compound & space group & system & observed & method & result \\
\hline
yttrium iron silicide YFe$_2$Si$_2$ & I4/mmm, No. 139 & - & - & r2SCAN & computed band gap 0.0 eV \\
potassium palladium antimonide K$_2$PdSb$_2$ & Cmcm, No. 63 & - & - & r2SCAN & energy of formation -0.6 eV/atom \\
ytterbium hafnium tantalum carbide Yb$_2$HfTa$_2$C$_5$ & P2/m, No. 10 & - & - & r2SCAN & density 12.19 g/cm³; energy above competing phases 57 meV/atom; cohesive energy 7.04 eV/atom; states at Fermi level 0.59 per eV per atom \\
RbZrAsSe & R3m & - & - & r2SCAN & volume 28 Å³/atom \\
strontium gadolinium hafnium oxide SrGd$_2$HfO$_6$ & Cmc2$_1$, No. 36 & (100) facet & - & r2SCAN & surface energy 0.7 J/m2 \\
VW intermetallic & Fd$\bar{3}$m, No. 227 & (331) facet & - & PBEsol & surface energy 3.4 J/m2 \\
TiRe2FeAl2 & C2/m & - & - & r2SCAN & volume 14 Å³/atom \\
Tl$_2$Ir$_2$O$_7$ (thallium iridate) & P3$_1$21, No. 152 & - & - & r2SCAN & energy of formation -0.9 eV/atom \\
Bi2WO6 & Pca21 & - & formation enthalpy = -1441 kJ/mol, or -1.659 eV/atom (oxide-melt solution calorimetry) & r2SCAN & energy of formation -1.8 eV/atom \\
CsSi3BP4 & Pbcm & (010) surface & - & band alignment in G0W0 (on r2SCAN's bands) & ionisation energy by G0W0 2.43 eV; electron affinity by G0W0 at the most stable face 0.14 eV \\
calcium scandium aluminum oxide CaSc$_4$Al$_6$O$_{16}$ & C2/m, No. 12 & - & - & HSE06 & computed band gap 6.0 eV \\
cadmium zinc arsenide CdZn$_2$As$_2$ & P4$_2$/nmc, No. 137 & - & - & the study of doping limits (r2SCAN, against HSE06's band edges) & p-type doping limit above the valence-band top -0.18 eV; n-type doping limit below the conduction-band bottom 0.11 eV \\
barium calcium lead sulfide BaCa$_2$Pb$_4$S$_7$ & C2/m, No. 12 & carriers: holes & - & HSE06 & hole mass in HSE06, in the lightest direction 0.33 mₑ; hole mass in HSE06, in the heaviest direction 1.13 mₑ; assured density-of-states mass of the holes in HSE06 0.55 mₑ; complexity factor of the holes in HSE06 1.0; assured complexity factor of the holes in HSE06 1.0; least vertical distance from the holes' band to the next, near its edge, in HSE06 0.27 eV \\
cadmium gold oxide Cd$_2$Au$_2$O$_7$ & Fd$\bar{3}$m, No. 227 & - & - & r2SCANh & computed band gap 1.1 eV \\
W2Pt2C & P-3m1 & - & - & r2SCAN & bulk modulus 272 GPa \\
lanthanum zirconium nitride LaZr$_3$N$_5$ & C2/m, No. 12 & (20$\bar{5}$) facet & - & r2SCAN & surface energy 1.8 J/m2 \\
V$_2$SiO$_5$ & Fddd, No. 70 & - & - & r2SCAN+U & largest atomic moment 1.48 μB; magnetisation 0.00 T; lead of parallel spins over the best other order -101 meV per magnetic atom \\
bismuth zirconium oxide Bi$_2$Zr$_5$O$_{13}$ & P2$_1$/c, No. 14 & - & - & r2SCAN & elongation of the equilibrium shape 1.17; flatness of the equilibrium shape 4.77; share of the equilibrium shape on its main form of face 73 %; mean surface energy of the equilibrium shape 0.46 J/m²; formation energy of a 5 nm particle -3.024 eV per atom; sphericity of the equilibrium shape 0.59 \\
InGaTeO$_6$ & P321, No. 150 & - & - & HSE06 & computed least direct gap 3.55 eV; computed band gap with spin-orbit coupling 3.55 eV \\
Ca2HfN2 & R-3m & - & - & r2SCAN+rVV10 & volume 17 Å³/atom \\
Cu$_{24}$Ge$_7$Se & Imm2, No. 44 & - & - & r2SCAN & volume 13 Å³/atom \\
Dy$_6$Co$_2$Ga intermetallic & Immm, No. 71 & - & - & r2SCAN & shear modulus 30 GPa; Young's modulus 76 GPa \\
hafnium tin nitride HfSnN$_2$ & R3m, No. 160 & - & - & HSE06 & computed band gap 1.2 eV \\
GdHf$_3$Ti$_8$O$_{23}$Cl & P1, No. 1 & - & - & HSE06 & computed band gap 4.8 eV \\
monoclinic B$_2$O$_4$Zn & Pc & - & - & r2SCAN+rVV10 & net moment 0.0 μB/atom \\
hafnium indium antimonide Hf$_5$InSb$_3$ & P6$_3$/mcm, No. 193 & (11$\bar{2}$0) facet & - & r2SCAN & surface energy 1.1 J/m2 \\
mullite-type Bi$_2$Ga$_4$O$_9$ & - & (010) facet & - & r2SCAN & ionization energy 5.9 eV \\
magnesium osmium silicide Mg$_2$Os$_3$Si & P6$_3$/mmc, No. 194 & (10$\bar{1}$2) facet, slab: large & - & RPBE & adsorption energy of N by RPBE -0.97 eV; adsorption energy of O by RPBE -0.86 eV; adsorption energy of N less that of O by RPBE -0.11 eV \\
Li$_2$SiTe$_3$ & Cmc2$_1$, No. 36 & - & - & HSE06 & volume 30 Å³/atom \\
TaW$_2$Co$_2$NiB$_3$ & Pnma, No. 62 & - & - & r2SCAN & bulk modulus 333 GPa \\
Ni$_3$Rh$_2$ intermetallic & Immm, No. 71 & (001) facet & - & r2SCAN & surface energy 2.2 J/m2 \\
AlTi9N12 & C2/m & - & - & r2SCAN & density 4.73 g/cm³; energy above competing phases 57 meV/atom; cohesive energy 6.41 eV/atom; states at Fermi level 0.23 per eV per atom \\